DFT results

Calculations on CRhV2 (R-3m) with HISS yield a density of states within about 0.2 eV of the Fermi level of 0.539 states/eV per atom and a mean Fermi velocity of 4.244 10⁵ m/s.
Calculations on CHf3O2 (Immm) (biaxially strained by -1% in the (001) plane) with r2SCAN meta-GGA (remark: without LO-TO splitting) yield a highest zone-center phonon of 721 cm-1.
Calculations on AlAs5In4 (Imm2) with r2SCAN meta-GGA yield a calculated smallest direct gap of 0.480 eV.
With r2SCAN meta-GGA, we obtain for ZnCd2HgS4 (P-42m) an electron effective mass of 0.13 m_e.
Calculations on CaNNbO2 (I4cm) with HSE06 hybrid DFT yield a density of 4.801 g/cm³, a mean distance to the nearest neighbour of 2.012 Å, a lattice constant a of 5.427 Å, a lattice constant c of 8.408 Å and a mean distance from the Ca site to its 8 nearest neighbours of 2.619 Å.
Calculations on calcium hafnate (CaHfO3) (R3c) with HSE06+BSE yield a binding energy of the lowest direct exciton of 0.823 eV, an energy of the lowest bright exciton of 5.782 eV and a refractive index at 589 nm with excitons of 2.034.
With HSE06 hybrid DFT, we obtain for Na6OS2 (P-3m1) an elastic constant C13 of 24.13 GPa, an elastic constant C33 of 62.58 GPa, an elastic constant C44 of 26.21 GPa, a Poisson's ratio (Hill average) of 0.230, a longitudinal speed of sound in a polycrystal of 5.491 km/s and a transverse speed of sound in a polycrystal of 3.250 km/s.
Calculations on BaTaN3 (Cmcm) with HSE12s yield a volume of 17.7 Å³/atom.
Calculations on Na6OTe2 (P-3m1) with r²SCAN+D4 yield a static dielectric constant of 11.0.
With r2SCAN meta-GGA, we obtain for calcium ferrite-type CaAl2O4 (Pnma) a lattice constant a of 8.907 Å, a lattice constant b of 2.867 Å, a lattice constant c of 10.31 Å, a density of 3.986 g/cm³ and a mean distance to the nearest neighbour of 1.972 Å. Measurements on it find a = 8.92, b = 2.871, c = 10.316 Å (powder, X-ray diffraction, on the paper's own axes). Measurements on CaAl2O4 (monoclinic, P21/c) find a density of 2.98 g/cm³ (298 K).
Calculations on Al3Ga2N2P3 (R3m) with r²SCAN+SOC (remark: doubtful: it includes the strain energy of another functional's geometry) yield a formation energy of -0.55 eV/atom.
Calculations on trinickel silicide (Ni3Si) (Pm-3m) (+1% [110] uniaxial strain) with HSE03 yield a lowest optical phonon at the zone centre (negative if imaginary) of 199.1 cm⁻¹.